Computed values

PET-OMat-S (machine-learned potential) run on WTiO4 [Cmmm] (remark: doubtful: it relaxed to a cell whose proportions differ from the given one's by over 8%) finished: volume = 11.5 Å3/atom
LDA run on TaNiAl2 [I4/mmm], at 6 GPa finished: D(E) averaged from about 0.2 eV below to about 0.2 eV above EF = 0.770 states/eV per atom, Fermi-surface average of vF = 2.792 10⁵ m/s
PET-MAD-S 1.6 (machine-learned potential) run on YLuAl4C4 [P4/m] finished: c11 = -2010 GPa, c12 = 2500 GPa, c13 = 2.55 GPa, c33 = 106.4 GPa, c44 = 9.04 GPa
MACE-MPA-0 (machine-learned potential) run on HfGeTiO6 [P3m1] finished: minimum optical phonon frequency ω_min at the Γ point (imaginary modes negative) = -29.32 1/cm
r²SCAN+rVV10 run on rocksalt lanthanum nitride, +2.4% uniaxial strain along [001] finished: energy difference ΔE with respect to the unstrained lattice = 5.597 meV per atom, uniaxial stress (tension positive) = 3.946 GPa
HSE06@PBE run on In6P5As [C222] finished: calculated band-gap energy = 1.16 eV
rev-vdW-DF2 run on Ge2SbGaTe5 [P3m1] finished: formation energy from the elements = -0.12 eV/atom
PBE run on MnCoSb2As2 [Pm] finished: volume = 18.8 Å3/atom
PBEsol run on Pb2HfSnO6 [Pmm2], +3.6% biaxial strain in the (001) plane finished: calculated band-gap energy = 1.95 eV
PBE run on L12 scandium trialuminide finished: volume = 17.3 Å3/atom
PBEsol run on MgCdInGa3O8 [R3m] finished: formation energy from the elements = -1.91 eV/atom
SevenNet-l3i5 (machine-learned potential) run on InAl5 [C2/m] finished: volume = 18.5 Å3/atom
PBE+D3(BJ) run on InS [R3m] finished: volume = 26.2 Å3/atom [lab value: InS (Pnnm): volume 23.29 Å³/atom (diffraction)]
rev-vdW-DF2 run on WReS2Se2 [P3m1] finished: D(E) averaged from about 0.2 eV below to about 0.2 eV above EF = 0.497 states/eV per atom
PBE+U run on ZnNiF5 [P21/c] finished: a = 5.067 Å, unit-cell edge length b = 9.643 Å, lattice constant c = 7.457 Å, cell angle beta (conventional cell) = 110.0 deg
PBE run on cubic PZO [Pm-3m] finished: formation energy from the elements = -2.41 eV/atom